First-principles data

Formula, Space group, System, Method, Remark, Result, experimental value
As1 Ge2 Mg2 P3, C2, -, HSE06, doubtful: it includes the strain energy of another functional's geometry, mixing enthalpy with respect to I-42d MgGeP2 and I-42d MgGeAs2 2.575 meV per atom, -
zinc-blende mercuric telluride, -, +2.4% equibiaxial strain in (001), r2SCAN, -, volume per atom 36.0 Å³/atom, unstrained HgTe (F-43m): volume 34.01 Å³/atom (diffraction)
Mn2 Sb2 Sr1, I4/mmm, external pressure of 0.5 GPa, PBEsol, -, volume per atom 23.5 Å³/atom, -
Ca1 Ge1 Rh3 Sn1, P-6m2, -, LDA, doubtful, "near-Fermi-level density of states (DOS, window half-width ≈ 0.2 eV) 0.351 states/eV per atom", -